Simulation summary

[r²SCAN] Ti4Ni2O in Fd-3m, #227: bulk modulus K = 170 GPa
[LDA] Pd2MnSn in Fm-3m: volume per atom = 15.3 Å^3/atom; vs observed: volume 16.25 Å³/atom (diffraction)
[PBE0] rhombohedral V2O3: Debye temperature θD = 685 K; vs observed: Debye temperature 580 K
[PBE+D3] NbMn2 in P6_3/mmc, #194: formation energy per atom = -0.19 eV atom⁻¹; vs observed: formation enthalpy -45.04 kJ/mol (C14 Laves, MgZn2-type, 298 K, drop isoperibolic calorimetry in Ni bath)